How well do first-principles methods describe In3S4 (Fd-3m)?

### Volume
| source | value | notes |
|---|---|---|
| SevenNet-0 (machine-learned potential) | 25.32 Å³/atom | calculated |
| HSE06 | 24.07 Å³/atom | calculated |
| rMS-RPBEl | 24.89 Å³/atom | calculated |
| PET-OMat-S (machine-learned potential) | 24.9 Å³/atom | calculated |
| PBEsol | 23.71 Å³/atom | calculated |
| r²SCAN | 24.1 Å³/atom | calculated |
| PET-MAD-S 1.6 (machine-learned potential) | 24.11 Å³/atom | calculated |
| r²SCAN+rVV10 | 23.77 Å³/atom | calculated |
| LDA | 23.1 Å³/atom | calculated |
| HSE12s | 23.83 Å³/atom | calculated |
| OFR2 | 23.78 Å³/atom | calculated |
| measured | 22.02 Å³/atom | diffraction |

### Lattice constant a
| source | value | notes |
|---|---|---|
| PBEsol | 10.99 Å | calculated |
| r²SCAN | 11.05 Å | calculated |
| measured | 10.724 Å | diffraction |